With LDA, we obtain for the iron thallium telluride Fe3TlTe3 (P63/m) a cell volume per atom of 21.4 Å3/atom. As measured, Fe3TlTe3 (P63/m) has a volume of 22.84 Å³/atom (diffraction).
Calculations on antifluorite Li2S (Fm-3m) with PBE yield a cell volume per atom of 15.4 Å3/atom. In the lab, Li2S (Fm-3m) shows a volume of 15.62 Å³/atom (diffraction).
Calculations on CdZn3S3Se (R3m) (+1% biaxial strain in the (0001) plane) with PBEsol yield a cell volume per atom of 21.6 Å3/atom.
Calculations on the strontium lead zirconium oxide SrPbZr2O6 (P4/mmm) with r2SCAN yield a cell volume per atom of 14.3 Å3/atom.
Calculations on Ti3PtSi4 (P21/m) (-1.2% uniaxial strain along [100]) with PBE yield a cell volume per atom of 14.9 Å3/atom.
Calculations on Hf5Al2C3 (R-3m) (-3.6% biaxial strain in the (0001) plane) with SevenNet-0 (machine-learned potential) yield a cell volume per atom of 15.5 Å3/atom.
With PET-OMAD-S (machine-learned potential), we obtain for Ti2HfCN2 (Imm2) (-0.5% uniaxial strain along [100]) a cell volume per atom of 10.3 Å3/atom.
With PET-OMat-S (machine-learned potential), we obtain for the molybdenum cobalt silicide MoCoSi (F-43m) a cell volume per atom of 14.2 Å3/atom.
With vdW-DF2, we obtain for intermetallic TiNiCu (I4mm) a cell volume per atom of 13.8 Å3/atom.
With PET-OMat-S (machine-learned potential), we obtain for SnSi4Ge5 (I-4) a cell volume per atom of 23.3 Å3/atom.
With TPSS, we obtain for rock-salt ScN (Fm-3m) a cell volume per atom of 11.5 Å3/atom. As measured, it has a volume of 11.39 Å³/atom (diffraction).
Calculations on the molybdenum carbide MoC (P63mc) with PBE yield a cell volume per atom of 12.1 Å3/atom.
Calculations on Sr2GeSi2O8 (P4bm) with PBE yield a cell volume per atom of 13.7 Å3/atom.
Calculations on Y3TlZnP4 (P-43m) (at 3 GPa) with r2SCAN yield a cell volume per atom of 28.3 Å3/atom.
Calculations on the lanthanum tantalum oxide LaTaO4 (I-4m2) with PBEsol yield a cell volume per atom of 16.0 Å3/atom. When LaTaO4 (Cmc21) is measured, the volume is 13.61 Å³/atom (diffraction).
With PBE, we obtain for the hafnium niobium vanadium oxide HfNbV2O8 (C2/m) (spins alternating (110) planes) a cell volume per atom of 11.3 Å3/atom.
With PET-OMat-S (machine-learned potential), we obtain for the ruthenium vanadium nitride Ru2VN3 (P-6) a cell volume per atom of 10.3 Å3/atom.
Calculations on the lead tin titanium oxide Pb2SnTiO6 (Pmm2) with PBEsol yield a cell volume per atom of 13.1 Å3/atom.
Calculations on Al4SbPAs2 (Pm) (-2% biaxial strain in the (001) plane) with GFN1-xTB (tight binding) yield a cell volume per atom of 21.8 Å3/atom.
With PBEsol, we obtain for PbSi2CGe2 (Imm2) a cell volume per atom of 20.9 Å3/atom.
With PBEsol, we obtain for the calcium niobium tin oxide Ca2NbSnO6 (I4/m) a cell volume per atom of 12.8 Å3/atom.
Calculations on NaCl-type BaO (at 4 GPa) with r2SCAN yield a cell volume per atom of 20.7 Å3/atom.
With PET-OMat-S+D3(BJ) (machine-learned potential), we obtain for GeSi5N8 (I-4) a cell volume per atom of 9.9 Å3/atom.
With AM05, we obtain for Ba2TiTaO6 (P4/mmm) a cell volume per atom of 13.1 Å3/atom.